- MgTiIrAl (F-43m): HSE calculated band gap Eg 1.62 eV
- Ca2Cu6P5 (I4/mmm), no spin: r²SCAN calculated band gap Eg 0.00 eV; vs experiment: Ca2Cu6P5 (I4/mmm): band gap 0 eV (a metal, no gap)
- double perovskite La2NiTiO6: r²SCAN calculated band gap Eg 2.74 eV
- Cs2HgSe2 (Pbam): HSE calculated band gap Eg 2.85 eV; vs experiment: optical gap 2.9 eV (powder, diffuse reflectance onset)
- HfSnO4 (Cmmm): HSE calculated band gap Eg 4.15 eV
- foordite (SnNb2O6): HSE calculated band gap Eg 2.66 eV; vs experiment: optical gap 2.33 eV (roughly, with about 2.45 eV in most powders from a flux, at an unstated temperature, by diffuse reflectance)
- ordered Hf0.75Zr0.25O2 (P1): HSE calculated band gap Eg 5.81 eV
- LiHCO3 (Cc): HSE calculated band gap Eg 7.41 eV
- SrHf(BO3)2 (P-31c): HSE calculated band gap Eg 6.92 eV
- In2GaAlN4 (I-4): r2SCANh calculated band gap Eg 2.02 eV
- PbBiVO5 (P-1): HSE calculated band gap Eg 4.00 eV
- TaO2Br2 (P-1): HSE calculated band gap Eg 1.68 eV
- ordered Mg0.6Cd0.4O (C2/m): r2SCANh calculated band gap Eg 2.73 eV
- orthorhombic BiNiO3 (Pnma): r²SCAN calculated band gap Eg 0.00 eV; vs experiment: BiNiO3 (triclinic distorted perovskite, P-1): band gap 1.1 eV (powder, soft X-ray emission and absorption)
- Li2ZrN2 (P-3m1): r2SCANh calculated band gap Eg 2.79 eV
- calcite CaCO3: an optimally tuned hybrid calculated band gap Eg 9.27 eV
- BaMgSn2S6 (P1): r2SCAN+rVV10 calculated band gap Eg 2.46 eV
- Sr2CaWO6 (C2/m): r²SCAN calculated band gap Eg 3.49 eV; vs experiment: Sr2CaWO6 (double perovskite, P21/c): band gap 3.51 eV (powder, optical gap quoted from earlier work)
- LiY2CuTe4 (R3m): r2SCAN+rVV10 calculated band gap Eg 0.83 eV
- KBSe3 (Cc): r2SCAN+rVV10 calculated band gap Eg 1.66 eV
- CsGaI4 (P42/nmc): rev-vdW-DF2 calculated band gap Eg 1.79 eV
- Ni2FeOF5 (Pmn21): r2SCAN+U calculated band gap Eg 2.93 eV
- Cu2Hg3S2Cl6 (P-1): r2SCAN+rVV10 calculated band gap Eg 0.68 eV
- Cs3Sb7 (R3): HSEsol calculated band gap Eg 1.16 eV